Calculated properties

WC-type niobium nitride | OFR2 | DOS within ~0.2 eV of EF: 0.105 states/eV per atom
manganese ditelluride (MnTe2) in P-3m1 | HSE | DOS within ~0.2 eV of EF: 0.351 states/eV per atom | electron spin polarization in an energy window around EF: 66.03 % | largest atomic spin magnetic moment: 4.099 μ_B; vs lab value: MnTe2 (Pa-3): ordered moment = 4.28 μB (for Mn, 4 K, neutron diffraction)
In5NAs4 in R3m | GGA-PBEsol | DOS within ~0.2 eV of EF: 0.098 states/eV per atom
PdAuIn2 in P4/mmm, at 10 GPa | r²SCAN | DOS within ~0.2 eV of EF: 0.239 states/eV per atom | Fermi velocity averaged over the Fermi surface: 11.63 10⁵ m/s
Ge2HfSi4Ta2 in C222 | GGA-PBEsol | DOS within ~0.2 eV of EF: 0.216 states/eV per atom | Hill shear modulus: 132.0 GPa | polycrystalline Young's modulus (Hill): 314.9 GPa | νH: 0.193 | aggregate compressional wave velocity VP: 5.987 km s⁻¹ | aggregate shear-wave velocity VS: 3.693 km s⁻¹
NbRu3 in P63/mmc | GGA-PBEsol | DOS within ~0.2 eV of EF: 1.347 states/eV per atom
MgAuAl4 in C2/m | TASK | DOS within ~0.2 eV of EF: 0.312 states/eV per atom
AlIn2Sb3 in Cm | GGA-PBEsol | DOS within ~0.2 eV of EF: 0.409 states/eV per atom
Ba4GeP in P4/mmm, under +1.8% shear between [110] and [001] | r²SCAN+SOC | DOS within ~0.2 eV of EF: 0.627 states/eV per atom | strain energy Es: 0.296 meV per atom | shear component of the stress tensor: 0.131 GPa
niobium disulfide (NbS2) in R-3m | HSE06+D3(BJ) | DOS within ~0.2 eV of EF: 0.456 states/eV per atom | Fermi velocity averaged over the Fermi surface: 5.660 10⁵ m/s
IrPtSi in F-43m | revTPSS | DOS within ~0.2 eV of EF: 0.283 states/eV per atom | Fermi velocity averaged over the Fermi surface: 10.86 10⁵ m/s
As4Ba2HfRh2Ti in C222 | r²SCAN | DOS within ~0.2 eV of EF: 0.406 states/eV per atom
Ga2Hf2La in I4/mmm | MS-PBEl | DOS within ~0.2 eV of EF: 1.115 states/eV per atom
B4InSb5 in Imm2 | GGA-PBEsol | DOS within ~0.2 eV of EF: 0.138 states/eV per atom | Hill shear modulus: 49.85 GPa | polycrystalline Young's modulus (Hill): 124.9 GPa | νH: 0.253 | empirically estimated Vickers hardness: 7.528 GPa | aggregate compressional wave velocity VP: 4.900 km s⁻¹
Cr4La4SSe in C2/m | HSE (remark: not the ground state; doubtful) | DOS within ~0.2 eV of EF: 0.436 states/eV per atom
In3Y in P63/mmc | HSE (remark: doubtful) | DOS within ~0.2 eV of EF: 0.323 states/eV per atom